We ran PBEsol+D3 on tetragonal BaSr$_{4}$La$_{4}$ (I4/mmm) (remark: doubtful: it includes the strain energy of another functional's geometry) and found that its enthalpy of formation is 0.2 eV per atom.

In experiments on Ne (solid, Fm-3m), the electron mass is 0.5 m_e (from Wannier series of CH3I impurity, impurity exciton spectra). When cubic Ne (Im$\bar{3}$m) is calculated with r2SCAN+D3(BJ), the m$_{e}$* is 0.76 m0.

When cubic V$_{7}$Ir (Im$\bar{3}$m) is calculated with HSE06, the frequency of the lowest Γ-point optical mode (negative values denote imaginary frequencies) is 183.2 cm-1.

As measured, WSe2 (1H monolayer, P63/mmc) has a hole mass of 0.42 m_e (monolayer, doped, scanning SET compressibility). When hexagonal WSe$_{2}$ (P$\bar{6}$m2) (biaxially strained by +3% in the (0001) plane, cell otherwise fixed) is calculated with rev-vdW-DF2, the reciprocal of the direction-averaged inverse hole effective mass is 0.855 m0, the E(ε) − E(0) is 24.41 meV per atom and the average in-plane stress (tensile positive) is 5.866 GPa.

We ran MACE-MPA-0 (machine-learned potential) on monoclinic NbRu$_{4}$Mo (C2/m) and found that its frequency of the lowest Γ-point optical mode (negative values denote imaginary frequencies) is -72.70 cm-1.

We ran PBEsol on orthorhombic MnAl$_{6}$ (uniaxially strained by -2.25% along [001], zero transverse strain) and found that its D(E) averaged from about 0.4 eV below to about 0.4 eV above E$_{F}$ is 0.340 states/eV per atom, its E(ε) − E(0) is 4.481 meV per atom and its uniaxial normal stress (compression negative) is -4.376 GPa.

We ran r2SCAN+D3(BJ) on Hf2PtS6 (P-3m1) and found that its mean atomic volume is 21 Å³ per atom.

When cubic Nb (Im$\bar{3}$m) ([001] axis strained uniaxially by -3%) is calculated with PBEsol+DMFT, the largest long-lived d-shell local moment in the paramagnetic state is 0.125 Bohr magnetons, the max. d-shell μ$_{inst}$ is 1.742 Bohr magnetons and the effective mass enhancement is 1.123.

We ran HSE06+D3(BJ) on CdI2-type SiS$_{2}$ and found that its computed bandgap is 2.2 eV.

When rhombohedral Ti$_{3}$CrTe$_{6}$ (R$\bar{3}$) is calculated with r2SCAN, the incompressibility is 43 GPa.

When orthorhombic SbInO$_{3}$ (Pnma) is calculated with r2SCAN, the mean atomic volume is 13 Å³ per atom.

We ran PBEsol on monoclinic BeP$_{2}$ (P2$_{1}$/c) (at 5 GPa) and found that its mean atomic volume is 15 Å³ per atom.

When TaCo6Cu (P4/mmm) (+1% uniaxial strain along [001]) is calculated with EAM (force field), the E(ε) − E(0) is 0.397 meV per atom and the uniaxial normal stress (compression negative) is 1.078 GPa.

When Cr4TiSe8 (P-3m1) is calculated with SevenNet-l3i5 (machine-learned potential), the polycrystalline shear modulus in the Voigt-Reuss-Hill approximation is 28.40 GPa, the Hill-averaged Young's modulus is 71.12 GPa, the elastic stiffness constant C$_{11}$ is 90.82 GPa, the elastic stiffness constant C$_{12}$ is 32.81 GPa, the elastic stiffness constant C$_{13}$ is 29.57 GPa and the elastic stiffness constant C$_{33}$ is 69.17 GPa.

We ran revTPSS on hexagonal Zr$_{2}$CoAs$_{2}$ (P6$_{3}$/mmc) and found that its magnetic moment is 0.1 Bohr magnetons per atom.

We ran HSE06+D3 on monoclinic As$_{2}$SeSBr$_{2}$ (Pm) and found that its computed direct band gap is 1.773 eV.

We ran r2SCAN-L on tetragonal FeCo$_{2}$Pt (P4/mmm) (remark: doubtful: it includes the strain energy of another functional's geometry) and found that its enthalpy of formation is -0.1 eV per atom.

We ran optB88-vdW on ScTi4Tl5 (P4/mmm) and found that its D(E) averaged from about 0.2 eV below to about 0.2 eV above E$_{F}$ is 0.917 states/eV per atom and its largest local magnetic moment (spin contribution) is 0.002 Bohr magnetons.

When orthorhombic CoNiSi (Pnma) (at 10 GPa) is calculated with MACE-MPA-0 (machine-learned potential), the mean atomic volume is 10 Å³ per atom.

We ran PBEsol on hexagonal MgTiTe$_{2}$ (P6$_{3}$/mmc) and found that its polycrystalline shear modulus in the Voigt-Reuss-Hill approximation is 35.53 GPa, its Hill-averaged Young's modulus is 90.60 GPa, its elastic stiffness constant C$_{11}$ is 102.0 GPa, its elastic stiffness constant C$_{12}$ is 39.61 GPa, its elastic stiffness constant C$_{13}$ is 51.63 GPa and its elastic stiffness constant C$_{33}$ is 119.2 GPa.

When trigonal GeBi$_{4}$Se$_{7}$ (P$\bar{3}$m1) is calculated with r2SCAN+rVV10, the m$_{e}$* is 0.16 m0.

When tetragonal Pb$_{2}$AlTaO$_{6}$ (P4/mmm) (cell parameters taken from Pb$_{2}$FeTaO$_{6}$) is calculated with HSE06, the computed bandgap is 2.8 eV.

We ran MACE-MPA-0 (machine-learned potential) on monoclinic La$_{2}$ZnPtO$_{6}$ (C2/m) and found that its mean atomic volume is 13 Å³ per atom.

We ran LDA on tetragonal CaScIn$_{6}$ (P4/mmm) and found that its D(E) averaged from about 0.2 eV below to about 0.2 eV above E$_{F}$ is 0.559 states/eV per atom.